- NbSbTe (P4/nmm, no. 129): PBEsol electronic density of states near the Fermi level (within about 0.2 eV) 1.050 states/eV per atom
- MoCo2Al (Fm-3m): SevenNet-l3i5 (machine-learned potential) heat of formation -0.29 eV per atom
- InGaSSe (R3m, no. 160), ε_biax = +0.8% in the (0001) plane: HSE06+D3 calculated direct gap Eg,dir 1.418 eV, energy relative to the unstrained structure 0.949 meV per atom, average in-plane normal stress (+ tensile, − compressive) 0.818 GPa
- PbSnTeSe (Pmm2), -1% uniaxial strain along [100]: r2SCAN energy relative to the unstrained structure 0.456 meV per atom, uniaxial stress (tension positive) -0.471 GPa
- CdCu4S5 (I-4, no. 82): MACE-MPA-0 (machine-learned potential) mean atomic volume 19.3 Å³/atom
- AgNiI4 (C2, no. 5), sheared by +1.5% between the [010] and [100] axes: r2SCAN total magnetic moment per atom 0.00 μB/atom
- Ga5AlSb3As3 (P3m1): PBEsol compression modulus 58 GPa
- KNiO6I (P312, no. 149), +2.4% strain along the [0001] axis, no transverse cell relaxation: PBEsol (remark: doubtful) directional harmonic mean hole mass ⟨1/mh*⟩⁻¹ 4.482 m_0
- HfCo2Al5 (I4/mmm, no. 139): PBEsol calculated Eg 0.00 eV
- LiPt4Ni2Pd2 (Imm2, no. 44): PET-OMat-S (machine-learned potential) (remark: without LO-TO splitting) top zone-centre optical mode 426 cm⁻¹
- Co2PdSiO4 (Fmm2, no. 42), ε_biax = +3% in the (001) plane: MACE-MPA-0 (machine-learned potential) mean atomic volume 12.5 Å³/atom
- HfSn2S2Se4 (Cm, no. 8), +1.6% uniaxial strain parallel to [010]: vdW-DF-cx calculated direct gap Eg,dir 0.767 eV
- rock-salt KBr (Fm-3m), +1.5% uniaxial strain along [111]: PET-MAD-S 1.6+D3(BJ) (machine-learned potential) mean atomic volume 35.2 Å³/atom; vs experiment: unstrained KBr (Fm-3m): volume 35.94 Å³/atom (diffraction)
- LiAs3O8 (C2/m, no. 12), ε_biax = -3% in the (001) plane: GW (G0W0@HSE06) calculated Eg 5.09 eV
- C2N2Te3 (Pnma, no. 62), under 2 GPa: r²SCAN+rVV10 mean atomic volume 22.7 Å³/atom
- C26H8I2F14N2O4 (P-1): OFR2 (remark: doubtful) directional harmonic mean hole mass ⟨1/mh*⟩⁻¹ 4.973 m_0